Computed values

Within SevenNet-l3i5+D3(BJ) (machine-learned potential), Al₂N₄NbO₂Ta [P1] is found to have a volume per atom of 16 A^3/atom.
Heusler InMnNi₂ was studied in DFT (LDA), where its electronic density of states near the Fermi level (within about 0.2 eV) equals 0.664 states/eV per atom, its mean Fermi velocity ⟨vF⟩ equals 4.389 10⁵ m/s, its spin polarization ratio near the Fermi energy equals -30.11 % and its maximum atom-resolved spin moment equals 3.169 μB. When it is measured, the ordered moment is 3.7 μB (for Mn, 15 K, XMCD).
Within CHGNet 0.3.0 (machine-learned potential), HfO₈Zr₃ [C2/m] (uniaxial ε_[010] = -4.5%, ε⊥ = 0) is found to have a strain energy per atom of 33.72 meV/atom and an axial stress under uniaxial loading (tensile positive) of -19.05 GPa.
Ag₂CoSn [Pm] was studied in MACE-MPA-0 (machine-learned potential), where its Hill shear modulus equals 20.84 GPa and its Young's modulus (Voigt–Reuss–Hill average) equals 57.38 GPa.
VO2 [Pmc21] was studied in DFT (LDA) (remark: not the ground state; doubtful: the cell's symmetry or starting geometry may have kept it from a lower structure), where its total magnetic moment per atom equals 0.0 Bohr magnetons per atom.
Within PBE+D3(BJ), AlB₅N₆ [Amm2] (remark: doubtful) is found to have an electron effective mass m* of 1.02 mₑ.
Sn2GeTe3 [P-3m1] (+1.2% uniaxial strain along [1-100]) was studied in DFT (PBEsol), where its volume per atom equals 29 A^3/atom.
potassium yttrium tetrafluoride [R3̄m] (shear strain of +3% between the [0001] and [11̄00] directions) was studied in DFT (PBE), where its computed VBM–CBM gap equals 7.1 eV.
CoFeNiPt [Pmmm] was studied in DFT (LDA), where its unit cell dimension a equals 3.547 angstrom, its lattice constant b equals 3.572 angstrom, its c lattice constant equals 3.645 angstrom, its ρ equals 13.25 g/cc and its average nearest-neighbour interatomic distance equals 2.517 angstrom.
Within DFT (r2SCAN), AsCd₆Sb₃ [R3̄m] is found to have an electronic density of states near the Fermi level (within about 0.2 eV) of 0.278 states/eV per atom.
Within DFT (PBEsol), AuSb₂Sn₂ [C222] is found to have a volume per atom of 25 A^3/atom.
A sheet of ZrSSe (+1% biaxial strain in its plane) was studied in optB88-vdW, where its hole effective mass (harmonic mean over directions) equals 0.219 mₑ, its strain energy per atom equals 2.068 meV/atom and its mean normal membrane stress (tension positive) equals 0.834 N/m.
CuPt-ordered AsGa₂P [R3m] (under uniaxial strain of +1% in the [112̄0] direction) was studied in MACE-MPA-0+D3(BJ) (machine-learned potential) (remark: without LO-TO splitting), where its highest-frequency Γ mode without LO–TO splitting equals 347 1/cm.
Within DFT (LDA), Ge3C [P-4m2] is found to have an electronic density of states near the Fermi level (within about 0.2 eV) of 0.100 states/eV per atom, a Hill shear modulus of 68.39 GPa, a Young's modulus (Voigt–Reuss–Hill average) of 170.2 GPa, a C11 of 192.1 GPa, a C12 of 62.52 GPa and a C13 of 73.11 GPa.
O₆Si₂Ti [C222] was studied in PBE0, where its computed min. direct gap equals 6.890 eV.
Mg₂PbSeTe₂ [Imm2] was studied in SCAN, where its electron effective mass m* equals 0.57 mₑ.
B₂Ga₅N₇ [R3m] was studied in DFT (PBEsol), where its hole effective mass (harmonic mean over directions) equals 0.487 mₑ.
cobalt ditelluride [P3̄m1] was studied in MACE-MPA-0 (machine-learned potential) (remark: doubtful: it includes the strain energy of another functional's geometry), where its formation energy equals -0.2 eV/atom. When CoTe2 (Pnnm) is measured, the formation enthalpy is -19.5 kcal/mol (measured at 603-723 K, corrected to 298 K with estimated heat capacity change, emf cell).
Within GFN1-xTB (tight binding), InGaAl2P4 [P3m1] is found to have a volume per atom of 23 A^3/atom.
Al₄AsP₃ [Pm] (biaxial ε∥ = -1.5%, (100) plane) was studied in PET-OMAD-S+D3(BJ) (machine-learned potential), where its strain energy per atom equals 4.489 meV/atom and its mean biaxial stress (tension positive) equals -2.363 GPa.
Al₂B₃N₄Sb [Cm] (under 4.5 GPa) was studied in DFT (LDA), where its volume per atom equals 11 A^3/atom.
Within DFT (PBE), HfO₈TiZr₂ [Amm2] (under 4 GPa) is found to have a d_max from Zr to its first coordination shell of 2.071 angstrom and a volume change of -2.436 %.
Within PET-MAD-S 1.6 (machine-learned potential), CaSb₂Zn₂ [P3̄m1] (biaxial ε∥ = -1.5%, (0001) plane) is found to have a strain energy per atom of 3.967 meV/atom and a mean biaxial stress (tension positive) of -1.682 GPa.
N₄NbW₂Zr [Pmm2] (biaxial ε∥ = -1%, (001) plane) was studied in DFT (PBEsol), where its volume per atom equals 10 A^3/atom.